MACE-MPA-0 (machine-learned potential) gives alpha-lanthanum carbide (under uniaxial strain of +0.8% in the [001] direction) (remark: without LO-TO splitting) an ω_max(Γ) of 1658 1/cm.
GFN1-xTB (tight binding) predicts that wurtzite copper monochloride (P6₃mc) ((0001) in-plane biaxial strain of +0.5%) has an energy relative to the unstrained structure of 0.240 meV per atom and an average in-plane stress (σ_xx + σ_yy)/2 (tensile > 0) of 0.367 GPa.
GW (G0W0@PBE) predicts that elemental silicon (Si) has a calculated direct band gap of 3.220 eV. In experiments on it, the smallest direct gap is 3.4 eV (diamond, approximate).
PBEsol gives ZrSiC₂ (P6₃mc) a directionally averaged hole effective mass (harmonic mean) of 0.682 m_0.
PBE+D3(BJ) predicts that InLiNF (R3m) has an atomic volume of 12.8 Å3/atom.
PET-MAD-S 1.6 (machine-learned potential) gives ordered Cd₀.₅Zn₀.₅S₀.₅Se₀.₅ (Pmm2) (remark: without LO-TO splitting) an ω_max(Γ) of 274 1/cm.
LAK gives SnSTe (P3̄m1) an electronic density of states near the Fermi level (within about 0.2 eV) of 0.363 states/eV per atom.
SevenNet-l3i5 (machine-learned potential) gives CoVSi (F4̄3m) ((001) in-plane biaxial strain of -2%) an atomic volume of 13.4 Å3/atom. Experiment gives unstrained CoVSi (Pnma) a volume of 12.23 Å³/atom (293 K, diffraction).
PBE gives orthorhombic NiMnGe (Pnma) (under uniaxial strain of +2.4% in the [010] direction) a total magnetic moment per atom of 0.99 Bohr magnetons per atom.
r2SCAN+rVV10 predicts that GeSn₂ (I4̄m2) has an atomic volume of 30.5 Å3/atom.
PBEsol predicts that niobia (Nb₂O₅) (Pmm2) ((010) in-plane biaxial strain of +0.5%) has an atomic volume of 12.4 Å3/atom. As measured, unstrained Nb2O5 (C2/c) has a volume of 11.91 Å³/atom (diffraction).
HSE06@PBE predicts that 4H-stannic sulfide has a calculated band gap of 1.90 eV. Experiment gives SnS2 (P63mc) a band gap of 2.22 eV (4-layer polytype, optical absorption).